compound; symmetry; case; theory; remark; average volume per atom [A^3/atom]; observed
BaPt2P; I41/amd; +3% biaxial strain in the (110) plane; PET-OMat-S (machine-learned potential); -; 27.3; -
tetragonal MgTiGa2; No. 123; -; WC; -; 16.2; -
triclinic diarsenic trisulfide; No. 2; -; HSE06+D3; -; 25.7; volume 24.42 Å³/atom (diffraction)
tetragonal Y3Sc2Al2N7; No. 139; -; r2SCAN meta-GGA; -; 12.3; -
Sb4S3; R-3m; -; r2SCAN+rVV10; -; 26.5; -
MoOBr4; I4; -; rev-vdW-DF2; -; 25.7; -
tetragonal Ba2CuO2F2; No. 139; at 8 GPa; SevenNet-l3i5 (machine-learned potential); -; 15.2; -
tetragonal Co4Al3Si; No. 123; at 2.5 GPa; r2SCAN meta-GGA; -; 11.0; -
monoclinic ScHOSe; No. 11; -; r2SCAN meta-GGA; -; 14.4; -
monoclinic LaO2; No. 12; -; DFT (PBEsol); -; 15.1; -
rhombohedral In2S2Se; No. 166; -; rev-vdW-DF2; -; 23.5; -
trigonal CuAl2GeO6; No. 164; -; r2SCAN+D3(BJ); -; 10.3; -
rhombohedral ScIr2Ga4; No. 166; -; MACE-MPA-0 (machine-learned potential); -; 16.5; -
cubic NbCo4Pt; No. 216; +3% equibiaxial strain in (001); DFT (PBEsol); -; 12.4; -
double perovskite Cs2NaSmCl6; -; at 6 GPa; MACE-MPA-0 (machine-learned potential); -; 27.4; -
orthorhombic ordered AlP0.5As0.5; No. 31; under uniaxial strain of -1.2% in the [010] direction; MACE-MPA-0 (machine-learned potential); -; 22.0; -
cubic Ta15Ru; No. 221; at 10 GPa; r2SCAN meta-GGA; -; 17.0; -
monoclinic ZrSnS3Se; No. 8; -; r2SCAN+D3(BJ); -; 23.9; -
orthorhombic Mg4Sn3S7; No. 44; at 1.5 GPa; r2SCAN meta-GGA; -; 20.5; -
rhombohedral Sc4RuPd2Zn; No. 166; -; HISS+SOC; -; 17.7; -
Ga2Al4N5As; P3m1; -; PET-OMat-S (machine-learned potential); -; 12.5; -
Hf3PtS7Se; P3m1; -; MACE-MPA-0+D3(BJ) (machine-learned potential); -; 20.9; -
trigonal vanadium(IV) selenide; No. 164; FM; r2SCAN+D3(BJ); doubtful; 20.3; -
monoclinic TaMo6Cr; No. 12; Cmmm-type ordering; r2SCAN meta-GGA; -; 15.4; -